First-principles data

* tetragonal PtCaN (space group P42/mmc): DFT (r2SCAN) enthalpy of formation -0.85 eV atom⁻¹
* cubic Li6NO5I (space group F-43m): hybrid DFT (HSE06) (remark: doubtful: it includes the strain energy of another functional's geometry) enthalpy of formation -1.41 eV atom⁻¹
* Zr6Cr3CuIr2 (space group Cmmm): DFT-PBEsol enthalpy of formation -0.26 eV atom⁻¹
* rhombohedral In3Al2P4Bi (space group R3m): WC enthalpy of formation -0.17 eV atom⁻¹
* orthorhombic Pb4SrSe5 (space group Immm): DFT-PBEsol enthalpy of formation -0.84 eV atom⁻¹
* tetragonal InRu3Ti2 (space group P4/mmm): hybrid DFT (HSE06) enthalpy of formation -0.76 eV atom⁻¹
* hexagonal MgSnSe2 (space group P63mc): optB88-vdW (remark: doubtful: it includes the strain energy of another functional's geometry) enthalpy of formation -0.82 eV atom⁻¹
* orthorhombic strontium orthoplumbate (Sr2PbO4) (space group Pbam): r2SCAN+rVV10 enthalpy of formation -2.34 eV atom⁻¹ [lab value: formation enthalpy = -1565 kJ/mol (powder, 298.15 K, isoperibol solution calorimetry in 6M HCl)]
* orthorhombic AlCsSeS (space group Ama2): rev-vdW-DF2 enthalpy of formation -1.34 eV atom⁻¹
* monoclinic Al4In2N5As (space group Cm): DFT (LDA) (remark: doubtful: it includes the strain energy of another functional's geometry) enthalpy of formation -0.92 eV atom⁻¹
* trigonal Ti2HfS2Se4 (space group P3m1): DFT (LDA) (remark: doubtful: it includes the strain energy of another functional's geometry) enthalpy of formation -1.37 eV atom⁻¹
* LaNiAl3 (space group I-4m2): hybrid DFT (HSE06) enthalpy of formation -0.49 eV atom⁻¹
* CsAgTe (space group P-6m2): DFT (LDA) enthalpy of formation -0.64 eV atom⁻¹
* hexagonal TiHfSi (space group P-62m): r2SCAN+SOC enthalpy of formation -0.80 eV atom⁻¹
* tetragonal K2AsF5 (space group I4mm): SCAN+rVV10 enthalpy of formation -2.70 eV atom⁻¹
* rhombohedral PdMgO3 (space group R-3): DFT (LDA) (remark: doubtful: it includes the strain energy of another functional's geometry) enthalpy of formation -1.79 eV atom⁻¹